Simulation summary

| Compound | Space group | System | measured | Functional | Remark | Highest Γ-point phonon frequency [cm^-1] |
|---|---|---|---|---|---|---|
| hexagonal ordered Sn0.5Ge0.5 | No. 186 | ε_[11-20] = -0.8%, uniaxial | - | GGA-PBE | without LO-TO splitting | 224 |
| tetragonal Si3C | No. 115 | - | - | Tersoff (force field) | without LO-TO splitting | 870 |
| Cd3GaC | Pm-3m | - | - | PET-OMat-S (machine-learned potential) | without LO-TO splitting | 383 |
| AgBPb | P63/mmc | - | - | DFT-LDA | without LO-TO splitting | 517 |
| orthorhombic ordered RuGe0.5Si0.5 | No. 26 | - | - | MACE-MPA-0 (machine-learned potential) | without LO-TO splitting | 346 |
| tetragonal NaTi2CP | No. 99 | - | - | PET-OMAD-S (machine-learned potential) | without LO-TO splitting | 583 |
| rock-salt barium sulfide | - | - | highest zone-centre phonon = 150 cm⁻¹ (infrared reflection TO mode) | MACE-MPA-0 (machine-learned potential) | without LO-TO splitting | 139 |
| PtAu | P-6m2 | +1.5% biaxial strain in the (0001) plane | - | GGA-PBEsol | without LO-TO splitting | 169 |
| trigonal InAsAl2P4 | No. 156 | - | - | GFN1-xTB (tight binding) | without LO-TO splitting | 380 |
| ordered GaSe0.5S0.5 | - | two-dimensional structure | - | CHGNet 0.3.0 (machine-learned potential) | without LO-TO splitting | 243 |
| orthorhombic ordered Sn0.25Si0.75 | No. 42 | under uniaxial strain of +3% in the [001] direction, other dimensions fixed | - | GGA-PBEsol | without LO-TO splitting | 456 |
| tetragonal barium titanate | - | (100) biaxial strain, ε_∥ = +3%, ε_⊥ = 0 | unstrained BaTiO3 (tetragonal perovskite, P4mm): highest zone-centre phonon = 520 cm⁻¹ (powder, 300 K, Raman spectroscopy) | rigid-ion Morse (force field) | doubtful; without LO-TO splitting | 604 |
| zinc-blende Si0.5Ge0.5 | No. 216 | ε_[111] = -2%, uniaxial | Si0.5Ge0.5 (diamond-type random alloy, Fd-3m): highest zone-centre phonon = 490 cm⁻¹ (film, 300 K, Raman scattering) | Tersoff (force field) | without LO-TO splitting | 461 |
| hexagonal zinc oxide (ZnO) | No. 181 | - | ZnO (P63mc): highest zone-centre phonon = 552 cm⁻¹ (the silent B1 mode, at 10 K, by inelastic neutron scattering, on a single crystal) | GGA-PBE | without LO-TO splitting | 536 |
| WZ gallium arsenide | - | - | GaAs (P63mc): highest zone-centre phonon = 267 cm⁻¹ (nanostructure, Raman scattering at room temperature) | CHGNet 0.3.0 (machine-learned potential) | without LO-TO splitting | 109 |
| trigonal ordered Ge0.625Si0.375 | No. 156 | biaxial ε_∥ = +1%, (0001) plane | - | Tersoff (force field) | without LO-TO splitting | 433 |
| orthorhombic SbB3N4 | No. 25 | - | - | GFN1-xTB (tight binding) | without LO-TO splitting | 1607 |
| Al4TeSe2S | - | two-dimensional structure, +4% in-plane uniaxial strain perpendicular to the shortest lattice vector | - | PET-OMAD-S+D3(BJ) (machine-learned potential) | without LO-TO splitting | 450 |
| rhombohedral Y2PbSnO6 | No. 148 | - | - | DFT-LDA | without LO-TO splitting | 630 |
| D022 niobium trialuminide | No. 139 | [110], [001] shear strain component = +2.25% | - | AM05 | without LO-TO splitting | 375 |
| CoPt3Ge2Si2 | Pm | - | - | MACE-MPA-0 (machine-learned potential) | without LO-TO splitting | 396 |
| A15 V3As | - | - | - | PET-OMat-S (machine-learned potential) | without LO-TO splitting | 269 |
| monoclinic HgZn3S3Te | No. 8 | - | - | MACE-MPA-0 (machine-learned potential) | without LO-TO splitting | 275 |
| orthorhombic Fe2CoNi | No. 47 | - | - | MACE-MPA-0 (machine-learned potential) | without LO-TO splitting | 223 |
| cubic CaPb3 | No. 221 | - | - | RPBE | without LO-TO splitting | 138 |
| hcp tin | - | under 4.5 GPa pressure | Sn (beta-Sn, body-centred tetragonal, I41/amd) at ambient pressure: highest zone-centre phonon = 125.1 cm⁻¹ (300 K, Raman scattering) | SevenNet-0 (machine-learned potential) | without LO-TO splitting | 88 |
| tetragonal Hf3NbO8 | No. 115 | - | - | GGA-PBE | without LO-TO splitting | 661 |
| Mg2Pb | Fm-3m | - | - | r²SCAN | without LO-TO splitting | 207 |
| rhombohedral ordered Ge0.75Si0.25O2 | No. 148 | - | - | GGA-PBEsol | without LO-TO splitting | 737 |
| CdCl2 | R-3m | +1.5% biaxial strain in the (0001) plane | - | PBE+D3(BJ) | without LO-TO splitting | 220 |
| orthorhombic In2GaP3 | No. 44 | ε_[001] = -2.4%, uniaxial | - | DFT-LDA | without LO-TO splitting | 374 |
| monoclinic W3CoGe2Si6 | No. 12 | - | - | SevenNet-l3i5 (machine-learned potential) | without LO-TO splitting | 453 |